* Mg14VGa (Amm2): r²SCAN density of states within about 0.4 eV of the Fermi level 0.404 states/eV per atom, spin polarisation near the Fermi level 5.38 %, largest spin moment on one atom 2.855 μB
* NaSb (F-43m): r²SCAN energy of formation 0.60 eV/atom; vs measured: NaSb (monoclinic, P21/c): formation enthalpy = -15.8 kcal/mol (298 K)
* InBP2 (P-4m2): WC (remark: doubtful: the gap is so narrow that the bands may be crossed or inverted) computed smallest direct gap 0.395 eV
* rock-salt TiN, +1.5% biaxial strain in the (110) plane: PET-OMat-S (machine-learned potential) (remark: without LO-TO splitting) top optical phonon 483 cm-1
* rock-salt NbN: PBE density of states within about 0.2 eV of the Fermi level 0.455 states/eV per atom, mean Fermi velocity 8.640 10⁵ m/s, shear modulus (Hill average) 124.3 GPa, Young's modulus (Hill average) 328.9 GPa, elastic constant C11 646.1 GPa, elastic constant C12 141.5 GPa; vs measured: shear modulus = 165 GPa (Voigt average of elastic constants measured by neutron scattering), Young's modulus = 400 GPa (sound velocity), C11 = 608 GPa (295 K, neutron scattering), C12 = 134 GPa (295 K, neutron scattering)
* Ba2CuTeSe6 (I4/m), at 0.5 GPa: PET-OMat-S (machine-learned potential) volume 29.0 Å³/atom
* zinc-blende GaN (F-43m), +2.25% uniaxial strain along [111]: Tersoff (force field) energy relative to the unstrained cell 5.675 meV/atom, uniaxial stress, positive in tension 7.141 GPa
* Ti4GaAl3 (Pmmm), +1.5% biaxial strain in the (010) plane: LDA computed band gap 0.00 eV
* AgCuNiAl (F-43m): LDA volume 12.6 Å³/atom
* WV2ReS8 (P-6m2), on the lattice of WMo2ReS8: PBE+D3(BJ) spin polarisation near the Fermi level -5.70 %
* GaAlN2 (P3m1): PBE hole mass (harmonic mean over directions) 0.721 m_e
* Nb2CrN3 (Immm), at 3 GPa: PBEsol net moment 0.41 μB/atom
* Li2InGaO4 (P-6m2): MACE-MPA-0 (machine-learned potential) volume 12.6 Å³/atom
* Co2Mn (I4/mcm): PBEsol energy of formation 0.29 eV/atom
* Mg3Pb2SiCl18, nanosheet: r²SCAN energy of formation -1.38 eV/atom
* MoN (P63/mmc), +1.6% uniaxial strain along [0001], other dimensions held: MACE-MPA-0 (machine-learned potential) energy relative to the unstrained cell 6.638 meV/atom, uniaxial stress, positive in tension 13.11 GPa
* Y2Ni3PCl (R3m), -1% uniaxial strain along [0001]: PBE lattice constant a 5.350 Å, lattice constant c 14.89 Å, density 5.673 g/cm³, mean distance to the nearest neighbour 2.390 Å, shortest distance from Y to its first shell of neighbours 2.713 Å, longest distance from Y to its first shell of neighbours 3.188 Å
* InGa3Al2N6 (Cm), -2% uniaxial strain along [100]: PBEsol hole mass (harmonic mean over directions) 0.596 m_e, energy relative to the unstrained cell 3.865 meV/atom, uniaxial stress, positive in tension -5.172 GPa
* SnGe7Si2 (R3m), -1% biaxial strain in the (0001) plane: PBE computed band gap 0.00 eV
* BaCaTi2O6 (Pmm2), +3% uniaxial strain along [010]: MACE-MPA-0 (machine-learned potential) volume 12.9 Å³/atom
* Bi3SbSe2Te4, nanosheet, -0.75% biaxial strain in its plane: PBE+rVV10L (remark: doubtful) ionization energy 5.62 eV
* TaNbCN (R3m), +1% biaxial strain in the (0001) plane: MACE-MPA-0 (machine-learned potential) energy relative to the unstrained cell 2.710 meV/atom, mean in-plane stress, positive in tension 3.805 GPa
* Rb2PbMgBr6 (P4/mmm), at 1.5 GPa: HSE06 computed band gap 2.50 eV
* Ga2O3 (P-3m1): PBE bulk modulus 51 GPa; vs measured: Ga2O3 (β, C2/m): bulk modulus = 202 GPa